Computed values

According to DFT (PBEsol), scheelite-type PbWO4 (I41/a) has a lattice constant a of 5.461 Å and a lattice constant c of 11.943 Å. Measurements on it find a = 5.46, c = 12.05 Å (stolzite).
According to DFT (PBEsol), half-Heusler DyNiSb has a lattice constant a of 6.257 Å. As measured, it has a = 6.298 Å (powder).
According to rVV10, cubic boron arsenide (F-43m, #216) has a lattice constant a of 4.837 Å. In experiments on BAs (F-43m), a = 4.777 Å.
According to BEEF-vdW, monoclinic strontium chromate has a lattice constant a of 6.898 Å, a lattice constant b of 7.551 Å, a lattice constant c of 8.770 Å and a cell angle β of 126.26 degrees. In experiments on it, a = 7.065, b = 7.376, c = 6.741 Å (monazite-type, P21/n setting, powder XRD, on the paper's own axes).
According to BLYP, europium(III) tungstate (Eu2W3O12) (C2/c, #15) has a lattice constant a of 7.897 Å, a lattice constant b of 11.843 Å, a lattice constant c of 11.794 Å and a cell angle β of 109.84 degrees.
At the DFT (PBEsol) level, CsCl-type HfRh shows a lattice constant a of 3.232 Å. Experimentally, it has a = 3.227 Å (CsCl type, X-ray diffraction).
According to revPBE, wolframite-type manganese molybdate has a lattice constant a of 4.802 Å, a lattice constant b of 5.886 Å, a lattice constant c of 4.992 Å and a cell angle β of 90.80 degrees.
At the rVV10 level, CuAu-I-type platinum manganese shows a lattice constant a of 2.828 Å and a lattice constant c of 3.735 Å. Experiment gives it a = 2.83, c = 3.66 Å (diffraction).
At the AM05 level, cesium manganese bromide (CsMnBr3) (P63/mmc, #194) shows a lattice constant a of 7.743 Å and a lattice constant c of 6.422 Å. Measurements on it find a = 7.618 Å (CsNiCl3 type).
According to r2SCAN meta-GGA, zinc-blende gallium antimonide has a lattice constant a of 6.130 Å. When GaSb (F-43m) is measured, a = 6.095 Å (sphalerite, 298 K).
According to r2SCAN meta-GGA, monoclinic B2S3 (P21/c) has a lattice constant a of 4.155 Å, a lattice constant b of 10.823 Å, a lattice constant c of 19.059 Å and a cell angle β of 96.42 degrees.
According to PBE+D3, C14 Al2Hf (P63/mmc, #194) has a lattice constant a of 5.200 Å and a lattice constant c of 8.602 Å. Experimentally, it has a = 5.244 Å (MgZn2 type (C14)).
At the B3LYP level, B20 chromium monosilicide shows a lattice constant a of 4.703 Å. Measurements on CrSi (P213) find a = 4.607 Å (cubic T^4_1, powder, XRD).
According to optB86b-vdW, zinc-blende beryllium sulfide (F-43m, #216) has a lattice constant a of 4.861 Å. As measured, it has a = 4.862 Å (zinc blende).
At the DFT-LDA level, cubic urania shows a lattice constant a of 5.318 Å. In experiments on it, a = 5.468 Å.
At the revPBE level, calcite (calcium carbonate) shows a lattice constant a of 5.084 Å and a lattice constant c of 17.603 Å. Measurements on it find a = 4.993, c = 17.05 Å (calcite).
At the r2SCAN0 level, CsLiSO4 (Pnma) shows a lattice constant a of 8.627 Å, a lattice constant b of 5.427 Å and a lattice constant c of 9.506 Å. As measured, it has a = 8.82, b = 5.456, c = 9.456 Å (diffraction, on the paper's own axes).
According to BLYP, Cs (Fm-3m) has a lattice constant a of 7.938 Å.
At the HSE06+D3 level, IrO2 (P42/mnm) shows a lattice constant a of 4.463 Å and a lattice constant c of 3.132 Å. In experiments on it, a = 4.498, c = 3.154 Å (tetragonal).
At the optB88-vdW level, monoclinic chlorate of potash shows a lattice constant a of 4.643 Å, a lattice constant b of 5.568 Å, a lattice constant c of 6.864 Å and a cell angle β of 108.08 degrees. In the lab, it shows a = 4.657, b = 5.591, c = 7.099 Å (single crystal, single-crystal X-ray diffraction, on the paper's own axes).
At the r2SCAN meta-GGA level, C15 Zn2Zr shows a lattice constant a of 7.354 Å. When it is measured, a = 7.396 Å (C15 Cu2Mg type).
According to optB86b-vdW, ZrSnS3 (Pnma) has a lattice constant a of 9.229 Å, a lattice constant b of 3.724 Å and a lattice constant c of 13.770 Å. As measured, it has a = 9.188, b = 3.717, c = 13.839 Å (diffraction, on the paper's own axes).
According to DFT (PBEsol), beryl (Be3Al2Si6O18) has a lattice constant a of 9.239 Å and a lattice constant c of 9.244 Å. As measured, Be3Al2Si6O18 (P6/mcc) has a = 9.215 Å (beryl, 298 K, X-ray diffraction).
According to r2SCAN+D4, β-pyrochlore CsO6Os2 has a lattice constant a of 10.139 Å. As measured, CsO6Os2 (Fd-3m) has a = 10.149 Å (β-pyrochlore).